According to DFT (PBEsol), Sn$_{2}$SiGeO$_{8}$ (Pmmm, no. 47) has a formation energy of -1.88 eV/atom.
Experimentally, SnO2 (P42/mnm) has a formation enthalpy of -580.8 kJ/mol (298 K, combustion calorimetry). According to r2SCAN meta-GGA, rutile tin dioxide (P4$_{2}$/mnm, no. 136) (remark: doubtful: it includes the strain energy of another functional's geometry) has a formation energy of -1.90 eV/atom.
When Zn2TiO4 (P4122) is measured, the formation enthalpy is -1649.8 kJ/mol (tetragonal, 298 K). According to DFT (PBE), tetragonal zinc orthotitanate has a formation energy of -2.11 eV/atom.
Measurements on SrPbO3 (Pnma) find a formation enthalpy of -949.4 kJ/mol (powder, 298.15 K, isoperibol solution calorimetry in 6M HCl). At the r2SCAN meta-GGA level, strontium plumbate (Imma, no. 74) shows a formation energy of -1.95 eV/atom.
At the r2SCAN meta-GGA level, AgSe3 (Im-3m) (remark: doubtful: it includes the strain energy of another functional's geometry) shows a formation energy of 0.04 eV/atom.
At the PBE+D4 level, ZnSiCS (R3m, no. 160) (remark: doubtful: it includes the strain energy of another functional's geometry) shows a formation energy of 0.23 eV/atom.
At the DFT-LDA level, SnPb$_{2}$S$_{3}$ (P2$_{1}$/m, no. 11) (remark: doubtful: it includes the strain energy of another functional's geometry) shows a formation energy of -0.55 eV/atom.
At the DFT (PBE) level, Nb2RuWO8 (No. 2) shows a formation energy of -1.88 eV/atom.
According to MACE-MPA-0 (machine-learned potential), Sn4SeSO6 (No. 160) has a formation energy of -1.27 eV/atom.
According to DFT-LDA, LaScBi2Al4O12 (P-42m) (remark: doubtful: it includes the strain energy of another functional's geometry) has a formation energy of -2.89 eV/atom.
According to DFT (PBE), Al$_{2}$BaB$_{2}$O$_{7}$ (R32, no. 155) has a formation energy of -2.87 eV/atom.
According to PET-MAD-S 1.6 (machine-learned potential), a 2D sheet of W$_{4}$SeTe$_{7}$ (Pm, no. 6) (thickness 1 layer) (remark: doubtful: it includes the strain energy of another functional's geometry) has a formation energy of -0.14 eV/atom.
According to PBE+D3(BJ), In3GaS4 (Pm) has a formation energy of -0.62 eV/atom.
According to rev-vdW-DF2, a 2D sheet of cerium tritelluride (Cmcm, no. 63) (thickness 1 layer) has a formation energy of -0.93 eV/atom.
According to r2SCAN meta-GGA, InSn (C2/m, no. 12) has a formation energy of 0.12 eV/atom.
At the MACE-MPA-0 (machine-learned potential) level, Ag$_{8}$Rb$_{2}$Te$_{3}$Se$_{3}$ (Pmm2, no. 25) shows a formation energy of -0.33 eV/atom.
According to PET-OMat-S (machine-learned potential), Al$_{2}$Ga$_{2}$P$_{3}$Cl$_{3}$ (C2, no. 5) has a formation energy of -0.63 eV/atom.
At the DFT (PBE) level, LiP$_{5}$ (Pna2$_{1}$, no. 33) shows a formation energy of -0.22 eV/atom.
According to DFT-LDA, Al$_{2}$InN$_{3}$ (Pm, no. 6) (remark: doubtful: it includes the strain energy of another functional's geometry) has a formation energy of -1.16 eV/atom.
When TiN (Fm-3m) is measured, the formation enthalpy is -80 kcal/mol (298 K). According to revPBE, rock salt titanium nitride (remark: doubtful: it includes the strain energy of another functional's geometry) has a formation energy of -1.53 eV/atom.
According to SevenNet-0 (machine-learned potential), TiZrSrBaO$_{6}$ (Pmmm, no. 47) has a formation energy of -3.19 eV/atom.
According to PBE+D3(BJ), TiPbCl$_{3}$I$_{3}$ (P3, no. 143) has a formation energy of -1.26 eV/atom.
According to PET-OMat-S (machine-learned potential), K$_{3}$CsCl$_{4}$ (R$\bar{3}$m, no. 166) has a formation energy of -2.10 eV/atom.
According to rVV10, a 2D sheet of AuH$_{4}$CoO$_{4}$ (P$\bar{1}$, no. 2) (thickness 1 layer) (remark: doubtful: the cells may differ in a second way, such as a distortion that only some of them made, so their differences needn't come from the stated change) has a formation energy of -0.81 eV/atom.
According to DFT (PBEsol), C14 VBe$_{2}$ (P6$_{3}$/mmc, no. 194) has a formation energy of -0.21 eV/atom.
According to DFT (PBEsol), FeCoNi2 (Pmmm) has a formation energy of -0.03 eV/atom.
According to DFT (PBEsol), Cd$_{6}$ZnMgS$_{3}$Se$_{5}$ (Cm, no. 8) (remark: doubtful: it includes the strain energy of another functional's geometry) has a formation energy of -0.67 eV/atom.
At the PBE+SOC level, MoTaW$_{14}$ (I$\bar{4}$2m, no. 121) (remark: doubtful: it includes the strain energy of another functional's geometry) shows a formation energy of 0.06 eV/atom.
At the PET-OMAD-S (machine-learned potential) level, AlGaNP (Pmc2$_{1}$, no. 26) shows a formation energy of -0.60 eV/atom.
At the DFT (PBEsol) level, VTaB$_{4}$ (Immm, no. 71) (remark: doubtful: it includes the strain energy of another functional's geometry) shows a formation energy of -0.73 eV/atom.
At the DFT-LDA level, InGa5P3Sb3 (Cm) (remark: doubtful: it includes the strain energy of another functional's geometry) shows a formation energy of -0.18 eV/atom.
At the rev-vdW-DF2 level, a 2D sheet of GeTe$_{3}$S (Cm, no. 8) (thickness 1 layer) shows a formation energy of 0.05 eV/atom.